compound & space group & theory & result & observed \\
\hline
NaLuO2 & I41/amd & HSE06 & magnetization M 0.00 μB/atom & - \\
BiK$_{6}$H$_{2}$Br & Pmn2$_{1}$ & DD-RSH-CAM with spin-orbit coupling & calculated E$_{gap}$ 2.21 eV & - \\
Rh2Ir2Be3B & Cmmm & PBE & mass density 12.29 g/cm^3; energy above the lowest-energy combination of other phases 34 meV atom⁻¹; cohesive energy per atom 5.94 eV per atom; total density of states (TDOS) at E$_{F}$ 0.50 per eV per atom & - \\
SnTiS$_{3}$ & R-3 & r2SCAN+rVV10 & volume per atom 21.9 Å³ per atom & - \\
beta-MoAg$_{2}$O$_{4}$ & - & r2SCAN & volume per atom 14.4 Å³ per atom & volume = 14.45 Å³/atom (298 K, diffraction) \\
orthorhombic TaAgO$_{3}$ & - & r2SCAN & volume per atom 12.1 Å³ per atom & TaAgO3 (R3c): volume = 12.10 Å³/atom (diffraction) \\
KBaPtF7 & P1 & G0W0 from HSE06 & lowest direct QP gap from one-shot GW starting from HSE06 7.63 eV; smallest vertical gap relative to the band gap E$_{g}$, both from HSE06-based G₀W₀ 0.06 eV & - \\
Ca2Pt9Cu2B4 & P6/mmm & PBE & formation enthalpy -0.46 eV per atom & - \\
Nb$_{5}$Zr$_{3}$N$_{2}$ & P4/nmm & r2SCAN & mass density 7.88 g/cm^3; energy above the lowest-energy combination of other phases 34 meV atom⁻¹; cohesive energy per atom 6.65 eV per atom; total density of states (TDOS) at E$_{F}$ 1.01 per eV per atom & - \\
RuLi$_{2}$ & Ibam & r2SCAN+rVV10 & volume per atom 18.3 Å³ per atom & - \\
TiCoAc$_{2}$O$_{6}$ & Fm-3m & r2SCAN+U & formation enthalpy -3.23 eV per atom & - \\
Li$_{2}$CuC$_{3}$N$_{3}$ & R3m & r2SCAN & mass density 2.21 g/cm^3; energy above the lowest-energy combination of other phases 299 meV atom⁻¹; cohesive energy per atom 5.05 eV per atom & - \\